## Pd6AlSb [Amm2]
PBEsol results
remark: doubtful: it relaxed to a cell whose proportions differ from the given one's by over 8%
theoretical energy gap: 0.0 eV

## CrAu3 [Pm-3m], spins 120° spiral
HSE06 results
theoretical energy gap: 0.0 eV

## wurtzite-stannite copper zinc silicon selenide, at 1 GPa
HSE06 results
theoretical energy gap: 1.8 eV
experiment: Cu2ZnSiSe4 (wurtz-stannite, Pmn21) at ambient pressure: band gap 2.2 eV (300 K, indirect)

## Pd3SeS3Te2 [P3m1]
HSE06+D3(BJ) results
theoretical energy gap: 0.0 eV

## SNF [P-421c], at 1 GPa
GW (G0W0 from r2SCAN) results
theoretical energy gap: 5.8 eV

## AgAlTiSe4 [I-4]
CAM-B3LYP results
theoretical energy gap: 4.7 eV

## C18H10Cl2O2S2 [P-1], -1.2% uniaxial strain along [100]
HSE06+D3(BJ) results
theoretical energy gap: 2.0 eV
experiment: unstrained C18H10Cl2O2S2 (P-1): optical gap 2.08 eV (295 K, optical spectroscopy)

## C6H5NO2 [P-1], at 1 GPa
HSE06+D3 results
remark: doubtful: two programs disagree under rVV10
theoretical energy gap: 4.4 eV

## Hf2Ni2SiGe3 [Amm2]
HSE06 results
theoretical energy gap: 0.0 eV

## Ba2Sr4N3H3 [C2/m], +1% biaxial strain in the (010) plane
HSE06 results
theoretical energy gap: 2.6 eV

## CuAlF6 [P-3], -1.6% biaxial strain in the (0001) plane
PBEsol results
remark: doubtful
theoretical energy gap: 0.9 eV

## CaSbAsO6 [P-31m]
HSE06 results
theoretical energy gap: 4.7 eV

## Hf8Ni4As3P [Cm]
HSE06 results
theoretical energy gap: 0.0 eV

## HfTi3N2 [P4mm], +2.25% uniaxial strain along [001]
r2SCAN+SOC results
theoretical energy gap: 0.0 eV

## C4H10N4Se2 [P-1], at 4 GPa
RS-DDH results
theoretical energy gap: 4.7 eV

## Ag2CdSiSeTe3 [Aem2], Cm order with 42% unlike pairs
HSE06 results
theoretical energy gap: 1.0 eV